DFT results

Q: What does CHGNet 0.3.0 (machine-learned potential) give for CuO in P42/mmc (under uniaxial strain of -1.2% in the [001] direction) (remark: without LO-TO splitting)?
A: The highest zone-center phonon frequency is 424 cm-1.
As measured, unstrained CuO (monoclinic tenorite, C2/c) has a highest zone-centre phonon of 633.5 cm⁻¹ (powder, in situ Raman).

Q: What does r²SCAN give for a sheet of WS2 (+2% biaxial strain in its plane) (remark: without LO-TO splitting)?
A: The highest zone-center phonon frequency is 430 cm-1.

Task: estimate the PET-MAD-S 1.6+D3(BJ) (machine-learned potential) result for InGa2As3 in P3m1 (under biaxial strain of +1.6% in the (10-10) plane) (remark: without LO-TO splitting).
Answer: highest zone-center phonon frequency 249 cm-1

Q: What does SCC-DFTB (tight binding) give for Si-III (under biaxial strain of +1.5% in the (001) plane) (remark: without LO-TO splitting)?
A: The highest zone-center phonon frequency is 460 cm-1.
Experimentally, unstrained Si (diamond, Fd-3m) has a highest zone-centre phonon of 520.2 cm⁻¹ (single crystal, 298 K, Raman scattering).

Q: What does PBE give for PbSnSSe in P4/mmm (under uniaxial strain of +1% in the [110] direction) (remark: without LO-TO splitting)?
A: The highest zone-center phonon frequency is 102 cm-1.

Q: What does PBE give for ordered Cd0.5Zn0.5O in R3m (under biaxial strain of -0.5% in the (11-20) plane) (remark: without LO-TO splitting)?
A: The highest zone-center phonon frequency is 517 cm-1.

Task: estimate the PET-OMat-S (machine-learned potential) result for TaNiGe2 in I4/mmm (remark: without LO-TO splitting).
Answer: highest zone-center phonon frequency 201 cm-1

Q: What does PBEsol give for MgZnAl4Te8 in F-43m (remark: without LO-TO splitting)?
A: The highest zone-center phonon frequency is 324 cm-1.

Task: estimate the PET-OMat-S (machine-learned potential) result for ScHg2Se3F in P-6m2 (remark: without LO-TO splitting).
Answer: highest zone-center phonon frequency 272 cm-1

Task: estimate the PET-MAD-S 1.6 (machine-learned potential) result for Mg2Zn3SeTe4 in Imm2 (remark: without LO-TO splitting).
Answer: highest zone-center phonon frequency 315 cm-1

Q: What does Stillinger-Weber (force field) give for wurtzite CdS in P63mc (remark: without LO-TO splitting)?
A: The highest zone-center phonon frequency is 383 cm-1.
In the lab, CdS (F-43m) shows a highest zone-centre phonon of 246 cm⁻¹ (film, 4.1 nm, 100 K, in situ resonant Raman).

Task: estimate the SevenNet-0 (machine-learned potential) result for Si15C in Amm2 (remark: without LO-TO splitting).
Answer: highest zone-center phonon frequency 574 cm-1

Task: estimate the EAM (force field) result for C15 ZrW2 (under biaxial strain of -1.2% in the (001) plane) (remark: without LO-TO splitting).
Answer: highest zone-center phonon frequency 268 cm-1

Q: What does PBEsol give for Cd2ZnSe3 in I-4m2 (remark: without LO-TO splitting)?
A: The highest zone-center phonon frequency is 205 cm-1.

Task: estimate the PBEsol result for SiZrN2 in P4/mmm (remark: without LO-TO splitting).
Answer: highest zone-center phonon frequency 539 cm-1

Q: What does PBE give for ferroelectric NaNO2 (under uniaxial strain of +1% in the [010] direction) (remark: without LO-TO splitting)?
A: The highest zone-center phonon frequency is 1315 cm-1.
As measured, unstrained NaNO2 (ferroelectric, Imm2) has a highest zone-centre phonon of 1320 cm⁻¹ (298 K, A1 internal mode nu1, only TO modes listed).

Q: What does PBE+D3(BJ) give for WMoS3Te in P3m1 (under biaxial strain of +3% in the (0001) plane) (remark: without LO-TO splitting)?
A: The highest zone-center phonon frequency is 433 cm-1.

Q: What does PBE give for wurtzite MgTe (under biaxial strain of +2% in the (0001) plane) (remark: without LO-TO splitting)?
A: The highest zone-center phonon frequency is 245 cm-1.

Q: What does MACE-MPA-0 (machine-learned potential) give for SrTi3O6 in P4/mmm (remark: without LO-TO splitting)?
A: The highest zone-center phonon frequency is 722 cm-1.

Q: What does r²SCAN give for orthorhombic CaBr2 (remark: without LO-TO splitting)?
A: The highest zone-center phonon frequency is 211 cm-1.

Task: estimate the r2SCAN+rVV10 result for ordered In0.5Ga0.5Te in R3m (remark: without LO-TO splitting).
Answer: highest zone-center phonon frequency 249 cm-1

Task: estimate the PBEsol result for TiMo in Cmmm (remark: without LO-TO splitting).
Answer: highest zone-center phonon frequency 237 cm-1

Task: estimate the PBE result for hcp Re (under biaxial strain of +3% in the (11-20) plane) (remark: without LO-TO splitting).
Answer: highest zone-center phonon frequency 108 cm-1

Q: What does CHGNet 0.3.0 (machine-learned potential) give for hexagonal close-packed Ru (remark: without LO-TO splitting)?
A: The highest zone-center phonon frequency is 99 cm-1.

Q: What does PBEsol give for CsAu in Pm-3m (remark: without LO-TO splitting)?
A: The highest zone-center phonon frequency is 60 cm-1.

Q: What does r²SCAN give for HgZnSSe in P3m1 (remark: without LO-TO splitting)?
A: The highest zone-center phonon frequency is 314 cm-1.

Q: What does PBE+D3(BJ) give for Se2S in C2 (under biaxial strain of -3% in the (001) plane) (remark: without LO-TO splitting)?
A: The highest zone-center phonon frequency is 296 cm-1.

Task: estimate the PET-OMat-S (machine-learned potential) result for B4Al4N5P3 in Pm (remark: without LO-TO splitting).
Answer: highest zone-center phonon frequency 1012 cm-1

Q: What does PBE give for C15 NaPt2 in Fd-3m (at 2.5 GPa) (remark: without LO-TO splitting)?
A: The highest zone-center phonon frequency is 246 cm-1.

Q: What does PET-OMAD-S (machine-learned potential) give for a nanosheet of HfSeTe (remark: without LO-TO splitting)?
A: The highest zone-center phonon frequency is 208 cm-1.

Q: What does SevenNet-0 (machine-learned potential) give for Mg4Zn3O7 in R-3m (remark: without LO-TO splitting)?
A: The highest zone-center phonon frequency is 589 cm-1.

Task: estimate the LDA result for Cu2InScO4 in P-3m1 (remark: without LO-TO splitting).
Answer: highest zone-center phonon frequency 751 cm-1